Simulation summary

We ran PET-OMat-S (machine-learned potential) on hexagonal intermetallic Mo3Rh [P63/mmc] (remark: without LO-TO splitting) and found that its maximum zone-center phonon frequency (no LO-TO splitting) is 216 cm^-1.
We ran r2SCAN meta-GGA on monoclinic ScInAl2N4 (scandium indium aluminum nitride) [P2/m] (-1% isotropic strain within the (001) plane) and found that its maximum first-shell In–neighbour separation r_max is 2.262 angstrom and its εzz (z normal to the (001) plane) is 0.350 %.
We ran MACE-MPA-0 (machine-learned potential) on monoclinic Cd2HgSe3 (cadmium mercury selenide) [Cc] (+1.5% (001) biaxial strain, out-of-plane dimension fixed) (remark: without LO-TO splitting) and found that its maximum zone-center phonon frequency (no LO-TO splitting) is 158 cm^-1.
We ran PBEsol+SOC on delafossite CoPtO2 and found that its computed Eg is 0.00 eV. In the lab, it shows a band gap of 0 eV (delafossite 3R, metallic, no gap).
We ran r2SCAN meta-GGA on tetragonal intermetallic MoPt3Al2 [P4/mmm] (constrained to the MoRu3Al2 lattice) and found that its net magnetic moment μ is 0.10 μB per atom.
We ran B3LYP on monoclinic NaGaAs (sodium gallium arsenide) [C2/m] (-1% isotropic strain within the (001) plane) and found that its energy difference ΔE with respect to the unstrained lattice is 1.081 meV/atom and its average of the two in-plane principal stresses (tension taken as positive) is -0.725 GPa.
When rhombohedral intermetallic Au3InSnBi [R3] (+3.6% shear, axes [11-20] and [1-100]) is calculated with TM, the computed Eg is 0.00 eV.
We ran SevenNet-0 (machine-learned potential) on tetragonal intermetallic Sr2CaAg [P4mm] and found that its K0 is 20 GPa.